Calculated properties

[r2SCAN] MgSiO3 in C2/m, +1.6% biaxial strain in the (001) plane: calculated minimum vertical band gap = 5.489 eV [experiment: unstrained MgSiO3 (enstatite, Pbca): band gap = 8.8 eV (300 K, normal-incidence specular reflectance)]
[HSE06] HgTl2PbBr4 in C2/m, -1.5% biaxial strain in the (010) plane: calculated minimum vertical band gap = 2.899 eV
[PBEsol] Cs₂BaCaZnSe₄ in Cm, #8: calculated minimum vertical band gap = 1.658 eV
[CAM-B3LYP] CdMgSSe in P4̄m2, #115: calculated minimum vertical band gap = 5.391 eV
[LAK] Sc₂AlN₃ in Pmmm, #47: calculated minimum vertical band gap = 1.043 eV
[rev-vdW-DF2] CdZnSSe in P6̄m2, #187: calculated minimum vertical band gap = 0.181 eV [experiment: Cd0.5Zn0.5S0.5Se0.5 (wurtzite, P63mc): band gap = 2.43 eV (film, 300 K, optical transmission)]
[r2SCAN] TiPtSi in F4̄3m, #216, -0.5% biaxial strain in the (001) plane: calculated minimum vertical band gap = 2.055 eV
[r2SCAN] LiNaZnS2 in C2/c: calculated minimum vertical band gap = 3.361 eV [experiment: LiNaZnS2 (alloy, P-3m1): band gap = 3.41 eV (UV-Vis transmission)]